Computed values

Task: estimate the PBE result for a V_{Al}^× center in CoAl2O4 spinel (28 atoms/cell).
Answer: calculated largest gap near EF 0.397 eV and calculated energy separation between the highest filled and lowest empty states 0.000 eV
When CoAl2O4 (Fd-3m) is measured, the band gap is 3.9 eV (powder, nanostructure, diffuse reflectance).

Q: What does r2SCAN+rVV10 give for HfWO5 (No. 6) (remark: doubtful: the average over energy may be far from the value at the Fermi level itself, and can even change the other way)?
A: The density of electronic states g(E) within roughly 0.4 eV on either side of the Fermi level is 0.004 states/eV per atom.